Simulation summary

[r²SCAN] hexagonal LaBr3 in P63/m: a-axis lattice constant = 8.075 Å, cell length c = 4.511 Å; vs experiment: a = 7.97, c = 4.51 Å (Y(OH)3 type)
[revPBE] Rb2CuVS4 in Fddd, No. 70: a-axis lattice constant = 5.512 Å, unit-cell edge length b = 14.085 Å, cell length c = 24.868 Å; vs experiment: a = 5.448, b = 13.31, c = 23.431 Å (293 K, diffraction, on the paper's own axes)
[rev-vdW-DF2] 9R-BaRuO3 in R-3m: a-axis lattice constant = 5.736 Å, cell length c = 21.643 Å; vs experiment: a = 5.75, c = 21.6 Å (9R, ceramic)
[revPBE] monoclinic MoO2 in P21/c, No. 14: a-axis lattice constant = 5.608 Å, unit-cell edge length b = 4.918 Å, cell length c = 5.696 Å, unit-cell angle β = 120.26 deg; vs experiment: a = 5.618, b = 4.867, c = 5.637 Å (monoclinic, powder XRD, on the paper's own axes)
[MS2] linnaeite (Co3S4): a-axis lattice constant = 9.521 Å; vs experiment: a = 9.401 Å (linnaeite, spinel type, 298 K, X-ray diffraction)
[GGA-PBEsol] Cu2CoSnS4 in I-42m, No. 121: a-axis lattice constant = 5.327 Å, cell length c = 10.494 Å; vs experiment: a = 5.4, c = 10.796 Å (stannite, powder XRD)
[r2SCAN+D3] cubic perovskite KMnF3 in Pm-3m, No. 221: a-axis lattice constant = 4.174 Å; vs experiment: a = 4.19 Å (perovskite, 298 K, cubic or pseudocubic cell)
[vdW-DF3-opt2] wurtzite-stannite Cu2CdGeS4 in Pmn21: a-axis lattice constant = 7.708 Å, unit-cell edge length b = 6.549 Å, cell length c = 6.309 Å; vs experiment: a = 7.702, b = 6.549, c = 6.293 Å (orthorhombic wurtzite-like, diffraction, on the paper's own axes)
[LAK] ErCl3 in C2/m, No. 12: a-axis lattice constant = 6.853 Å, unit-cell edge length b = 11.816 Å, cell length c = 6.326 Å, unit-cell angle β = 110.73 deg
[GGA-PBEsol] HoAu2 in I4/mmm, No. 139: a-axis lattice constant = 3.661 Å, cell length c = 8.891 Å; vs experiment: a = 3.677, c = 8.942 Å (diffraction)
[GGA-PBE] BaCuSeF in P4/nmm, No. 129: a-axis lattice constant = 4.254 Å, cell length c = 9.223 Å; vs experiment: a = 4.239, c = 9.122 Å
[PBE0] antifluorite Rb2O in Fm-3m: a-axis lattice constant = 6.766 Å; vs experiment: a = 6.75 Å (cF12)
[OFR2] pyrite FeS2 in Pa-3: a-axis lattice constant = 5.380 Å; vs experiment: a = 5.4 Å (pyrite, natural mineral, XRD Rietveld)
[PBE0] K3GdF6 in P21/c, No. 14: a-axis lattice constant = 6.392 Å, unit-cell edge length b = 6.643 Å, cell length c = 11.062 Å, unit-cell angle β = 124.09 deg; vs experiment: a = 6.376, b = 6.592 Å (single crystal, single-crystal X-ray diffraction, on the paper's own axes)
[PBE0] RbAuI3 in C2/m, No. 12: a-axis lattice constant = 13.291 Å, unit-cell edge length b = 7.969 Å, cell length c = 9.340 Å, unit-cell angle β = 115.19 deg; vs experiment: a = 13.447, b = 7.873, c = 8.767 Å (single crystal, 200 K, single-crystal X-ray diffraction, on the paper's own axes)
[r2SCAN+D4] ZrB12 in Fm-3m: a-axis lattice constant = 7.374 Å; vs experiment: a = 7.408 Å (cubic)
[SCAN] orthorhombic Ba2SiO4: a-axis lattice constant = 7.514 Å, unit-cell edge length b = 5.789 Å, cell length c = 10.263 Å; vs experiment: a = 7.513, b = 5.772, c = 10.225 Å (diffraction, on the paper's own axes)
[GGA-PBE] marcasite FeTe2 in Pnnm: a-axis lattice constant = 5.255 Å, unit-cell edge length b = 6.254 Å, cell length c = 3.893 Å; vs experiment: a = 5.29, b = 6.27, c = 3.86 Å (on the paper's own axes)
[revTPSS] RbC8 in Fddd: a-axis lattice constant = 4.968 Å, unit-cell edge length b = 8.605 Å, cell length c = 22.609 Å; vs experiment: a = 4.926, b = 8.532, c = 22.471 Å (X-ray diffraction, on the paper's own axes)
[GGA-PBE] spinel MnFe2O4 in Fd-3m: a-axis lattice constant = 8.447 Å; vs experiment: a = 8.5 Å
[GGA-PBEsol] CoB in Pnma, No. 62: a-axis lattice constant = 5.082 Å, unit-cell edge length b = 3.051 Å, cell length c = 3.885 Å; vs experiment: a = 5.247, b = 3.045, c = 3.954 Å (Guinier powder XRD, on the paper's own axes)
[RPBE] CaPtO3 in Cmcm: a-axis lattice constant = 3.209 Å, unit-cell edge length b = 10.114 Å, cell length c = 7.494 Å; vs experiment: a = 3.126, b = 9.92, c = 7.351 Å (diffraction, on the paper's own axes)
[revPBE+D3] Ce2O3 in P-3m1: a-axis lattice constant = 3.816 Å, cell length c = 5.991 Å; vs experiment: a = 3.88, c = 6.06 Å (D5_2 type, trigonal)
[GGA-PBE] K2S in Fm-3m: a-axis lattice constant = 7.461 Å; vs experiment: a = 7.39 Å (fluorite, X-ray diffraction)